DFT results

When VSeTe (space group C2/m) is calculated with PBEsol, the total magnetic moment per atom is 0.2 Bohr magnetons per atom.
We ran BEEF-vdW on MgCuF4 (space group P21/c) and found that its total magnetic moment per atom is 0.2 Bohr magnetons per atom.
When Sc4FeRu3 (space group Im-3m) is calculated with PBEsol, the total magnetic moment per atom is 0.2 Bohr magnetons per atom.
We ran HSE06 on MnAu5 (space group P-62m) (+6.75% shear strain between [0001] and [1-100]) and found that its total magnetic moment per atom is 0.8 Bohr magnetons per atom.
When Zr2VIn3 (space group R-3m) (lattice parameters set to Zr2VAl3 values) is calculated with AM05, the total magnetic moment per atom is 0.1 Bohr magnetons per atom.
When NdInOSe2 (space group P4/nmm) (under an applied pressure of 1.5 GPa) is calculated with BEEF-vdW, the total magnetic moment per atom is 0.6 Bohr magnetons per atom.
When Ti2Cu3Ga (space group P4/mmm) is calculated with LDA, the total magnetic moment per atom is 0.0 Bohr magnetons per atom.
Experimentally, CrSiTe3 (R-3) has a saturation moment per atom of 0.6 μB (layered van der Waals honeycomb, single crystal, 2 K, isothermal magnetization). When CrSiTe3 (space group R-3) is calculated with optPBE-vdW, the total magnetic moment per atom is 0.6 Bohr magnetons per atom.
We ran LDA on MgCeSn (space group I4/mmm) (+3% biaxial strain in the (100) plane, other dimensions held) and found that its total magnetic moment per atom is 0.3 Bohr magnetons per atom.
When Mn2PtGe (space group P4/mmm) (under uniaxial strain of -3.6% in the [100] direction, other dimensions fixed) is calculated with r2SCAN, the total magnetic moment per atom is 1.9 Bohr magnetons per atom.
When GdOF (space group R-3m) is calculated with PBEsol+U, the total magnetic moment per atom is 2.3 Bohr magnetons per atom.
We ran N12 on InNiF6 (space group R-3) (under uniaxial strain of -1.5% in the [0001] direction) and found that its total magnetic moment per atom is 0.1 Bohr magnetons per atom.
When K2NbRuO6 (space group P4/mmm) is calculated with revTPSS, the total magnetic moment per atom is 0.1 Bohr magnetons per atom.
We ran PBEsol on Co4Rh (space group I4/m) and found that its total magnetic moment per atom is 1.5 Bohr magnetons per atom.
When TiAlGe (space group P-62m) (lattice parameters set to ScAlGe values) is calculated with r2SCAN, the total magnetic moment per atom is 0.2 Bohr magnetons per atom.
We ran SCAN+rVV10 on Ba2IrZnO6 (space group Fm-3m) (-2% equibiaxial strain in (001)) (remark: not the ground state) and found that its total magnetic moment per atom is 0.0 Bohr magnetons per atom.
We ran LDA on NiPtAu2 (space group P2/m) and found that its total magnetic moment per atom is 0.1 Bohr magnetons per atom.
When MnFe2Co3Si6 (space group C2/m) is calculated with r2SCAN (remark: doubtful), the total magnetic moment per atom is 0.2 Bohr magnetons per atom.
When unstrained MnGaGe (Cu2Sb type, P4/nmm) is measured, the saturation moment per atom is 0.553 μB. We ran PBEsol on MnGaGe (space group P4/nmm) (applied [110]–[001] shear of +2.25%) and found that its total magnetic moment per atom is 0.6 Bohr magnetons per atom.
When FeNi2Te4 (space group C2/m) ((001) biaxial strain, ε∥ = +3%, ε⊥ = 0) is calculated with r2SCAN, the total magnetic moment per atom is 0.3 Bohr magnetons per atom.
When SrMn2Bi2 (space group P-3m1) is calculated with WC (remark: not the ground state), the total magnetic moment per atom is 1.9 Bohr magnetons per atom.
When CsLiMnTe2 (space group I-4m2) (+0.8% equibiaxial strain in (001)) is calculated with LDA+U+SOC (remark: not the ground state), the total magnetic moment per atom is 1.0 Bohr magnetons per atom.
We ran HSE06+D3(BJ) on ZrNb2ReS8 (space group P3m1) (+1.6% equibiaxial strain in (0001)) and found that its total magnetic moment per atom is 0.1 Bohr magnetons per atom.
When CsNdS2 (space group R-3m) is calculated with r2SCAN, the total magnetic moment per atom is 0.8 Bohr magnetons per atom.